First-principles data

lead titanate (PbTiO$_3$) in R3m, uniaxial strain ∥ [0001]: -1% by DFT (PBEsol) => volume 12.2 Å³ per atom [experimental value: unstrained PbTiO3 (P4mm): volume = 12.67 Å³/atom (158 K, diffraction)]
Ca$_2$CuFeO$_4$ in P4/mmm, +3.6% (001) biaxial strain by SevenNet-l3i5 (machine-learned potential) => volume 13.2 Å³ per atom
titanium dioxide-II in Pbcn, uniaxial strain ∥ [001]: +0.8% by DFT (PBEsol) => volume 10.2 Å³ per atom [experimental value: unstrained TiO2 (P42/mnm): volume = 10.41 Å³/atom (diffraction)]
K$_2$ZnVO$_4$ in Cmc2$_1$ by PBE+U => volume 17.7 Å³ per atom
c-hafnium oxide by PET-OMat-S (machine-learned potential) => volume 10.9 Å³ per atom [experimental value: volume = 11.15 Å³/atom (diffraction)]
WMoSe$_4$ in P$\bar{6}$m2, uniaxial strain ∥ [0001]: -2.25% by CHGNet 0.3.0+D3(BJ) (machine-learned potential) => volume 19.6 Å³ per atom
aluminum tantalate (AlTaO$_4$) in Pc by DFT-LDA => volume 9.5 Å³ per atom [experimental value: AlTaO4 (C2/m): volume = 11.73 Å³/atom (diffraction)]
yttrium monoxide (YO) in F$\bar{4}$3m, +2% (110) biaxial strain by DFT (PBE) => volume 18.9 Å³ per atom
KScNb$_2$O$_6$ in P4/mmm by DFT (PBEsol) => volume 12.5 Å³ per atom
Hg$_2$Sn$_2$SeTe$_3$ in P4/mmm by MACE-MPA-0 (machine-learned potential) => volume 29.8 Å³ per atom
MnNiBr$_4$ in P4/nbm by DFT (PBEsol) => volume 22.9 Å³ per atom
SnGePb$_{14}$ in P$\bar{4}$2m by DFT (PBE) => volume 42.1 Å³ per atom